DFT results

crystal  space group  case  experiment  method  remark  result
fluorite-type PtIn2  -  -  -  PBE  -  lowest zone-center optical phonon frequency (negative if imaginary) 128.5 1/cm
V2Mo2Ge3Si5  #38  -  -  MACE-MPA-0 (machine-learned potential)  -  lowest zone-center optical phonon frequency (negative if imaginary) 105.5 1/cm
H2MnO2  -  2D slab, +1% equibiaxial in-plane strain  -  PW91  -  lowest zone-center optical phonon frequency (negative if imaginary) 213.7 1/cm
ordered Ta0.5Nb0.5P  #44  uniaxially strained by +0.5% along [100]  -  PBEsol  doubtful: the k-mesh, or the interpolation on it, may be too coarse  lowest zone-center optical phonon frequency (negative if imaginary) 160.9 1/cm
Sc2CoSiP4  #187  -  -  PET-OMat-S (machine-learned potential)  -  lowest zone-center optical phonon frequency (negative if imaginary) -152.1 1/cm
cubic MgPb2TeO6  -  biaxial ε∥ = -0.5%, (001) plane  -  CHGNet 0.3.0 (machine-learned potential)  -  lowest zone-center optical phonon frequency (negative if imaginary) -156.6 1/cm
hcp cadmium  #194  -  -  AM05  -  lowest zone-center optical phonon frequency (negative if imaginary) 37.85 1/cm
ZrSe2 (zirconium diselenide)  -  2D slab  -  PW91  -  lowest zone-center optical phonon frequency (negative if imaginary) 96.60 1/cm
ZrS2 (zirconium disulfide)  -  2D slab, -1% equibiaxial in-plane strain  -  MACE-MPA-0 (machine-learned potential)  -  lowest zone-center optical phonon frequency (negative if imaginary) 180.2 1/cm
beta-silicon nitride  -  biaxial ε∥ = -1.5%, (0001) plane  unstrained Si3N4 (P63/m): electronic permittivity 4  PBE  -  lowest zone-center optical phonon frequency (negative if imaginary) 166.0 1/cm; one-third of the trace of the high-frequency dielectric tensor 4.254
ZnGeN2 (zinc germanium nitride)  #187  -  -  LDA  doubtful: it relaxed to a cell whose proportions differ from the given one's by over 8%  lowest zone-center optical phonon frequency (negative if imaginary) -302.5 1/cm
PdNiSi  #216  -  -  LDA  -  lowest zone-center optical phonon frequency (negative if imaginary) 216.7 1/cm
AlCl3  -  sheet, +2% biaxial strain in its plane  -  PET-MAD-S 1.6+D3(BJ) (machine-learned potential)  -  lowest zone-center optical phonon frequency (negative if imaginary) 111.8 1/cm
TaLiS2  #194  -  -  r2SCAN  -  lowest zone-center optical phonon frequency (negative if imaginary) -174.3 1/cm
CaPbZr2O6  #25  -  -  SevenNet-l3i5 (machine-learned potential)  -  lowest zone-center optical phonon frequency (negative if imaginary) 46.44 1/cm
CV2  #164  biaxial ε∥ = +1.5%, (0001) plane  -  r2SCAN  -  lowest zone-center optical phonon frequency (negative if imaginary) 208.2 1/cm
GeSi14C  #156  -  -  PET-OMat-S (machine-learned potential)  -  lowest zone-center optical phonon frequency (negative if imaginary) 51.81 1/cm
RuB2 (ruthenium diboride)  #59  -  -  PBEsol  -  lowest zone-center optical phonon frequency (negative if imaginary) 137.2 1/cm
ZnSiO3 (zinc metasilicate)  #12  uniaxially strained by +3% along [010]  -  PBE  -  lowest zone-center optical phonon frequency (negative if imaginary) 68.01 1/cm
ScTaGe2Te2  #99  -  -  PET-OMat-S (machine-learned potential)  -  lowest zone-center optical phonon frequency (negative if imaginary) 87.79 1/cm
Ag2BiNbO6  #148  -  -  PET-OMat-S (machine-learned potential)  -  lowest zone-center optical phonon frequency (negative if imaginary) 44.91 1/cm
Al5In3P2Bi2Sb4  #8  -  -  PET-OMat-S (machine-learned potential)  -  lowest zone-center optical phonon frequency (negative if imaginary) 23.73 1/cm
tetragonal strontium titanate  #140  uniaxially strained by -1% along [001]  -  PBEsol  -  lowest zone-center optical phonon frequency (negative if imaginary) -90.18 1/cm
Ti2AgCu  #99  -  -  MACE-MPA-0 (machine-learned potential)  -  lowest zone-center optical phonon frequency (negative if imaginary) 130.3 1/cm
h-boron nitride  #194  +3% axial strain along [11-20] at fixed cross-section  -  GFN1-xTB (tight binding)  -  lowest zone-center optical phonon frequency (negative if imaginary) 18.60 1/cm
In2GaAs3  #44  -  -  r2SCAN  -  lowest zone-center optical phonon frequency (negative if imaginary) 55.67 1/cm
Ti2W2NiCu3  #107  -  -  MACE-MPA-0 (machine-learned potential)  -  lowest zone-center optical phonon frequency (negative if imaginary) -25.69 1/cm
In2PAs  R-3m  -  -  PW91  -  lowest zone-center optical phonon frequency (negative if imaginary) 84.38 1/cm
Cu3Cl2Br  I4/mmm  -  -  GFN1-xTB (tight binding)  -  lowest zone-center optical phonon frequency (negative if imaginary) 53.93 1/cm
PbSnSSe  P4/mmm  +1% uniaxial strain along [110]  -  PET-OMat-S (machine-learned potential)  -  lowest zone-center optical phonon frequency (negative if imaginary) -113.7 1/cm
MgAlCH  #123  uniaxially strained by +0.75% along [110]  -  PBEsol  -  lowest zone-center optical phonon frequency (negative if imaginary) 186.5 1/cm
GaBP2  #156  biaxial ε∥ = +0.8%, (0001) plane  -  PBE+D3(BJ)  -  lowest zone-center optical phonon frequency (negative if imaginary) 111.8 1/cm